| Crystal | Symmetry | Method | Bulk modulus [GPa] | experiment |
|---|---|---|---|---|
| orthorhombic Sr₂PtSb₂ | Cmc2₁ | DFT-r2SCAN | 49 | - |
| Sc3Mg7N2 | R-3m | DFT-r2SCAN | 63 | - |
| Ba3Sr2Co2N4 | P21/c | DFT-r2SCAN | 48 | - |
| trigonal Tl₂Ni₃IrTe₆ | P3̄m1 | r2SCAN+rVV10 | 48 | - |
| La4Os6O19 | I23 | DFT-r2SCAN | 144 | - |
| cubic magnesium bismuthide | Ia3̄ | DFT-r2SCAN | 36 | Mg3Bi2 (P-3m1): bulk modulus = 38.4 GPa (resonant ultrasound spectroscopy) |
| tetragonal RhSnSbO₆ | P4₂nm | DFT-r2SCAN | 223 | - |
| tetragonal TaMo₂ | I4/mmm | DFT-r2SCAN | 254 | - |
| CsHgGaTe3 | C2/c | DFT-r2SCAN | 21 | - |
| orthorhombic GaAl₂N₃ | Cmc2₁ | DFT-r2SCAN | 206 | - |
| hexagonal Hf₅Zr₃Ti | P6̄2m | DFT-r2SCAN | 108 | - |
| orthorhombic Re₃CoIr | Cmcm | DFT-r2SCAN | 349 | - |
| triclinic W₃O₅(PO₄)₂ | P1̄ | r2SCAN+rVV10 | 82 | - |
| PdCu3Zn4 | I4/mmm | DFT-r2SCAN | 140 | - |
| Mn8FeGe7N16 | I-4 | DFT-r2SCAN | 165 | - |
| tetragonal Bi₂O₂ICl | P4/nmm | r2SCAN+rVV10 | 46 | - |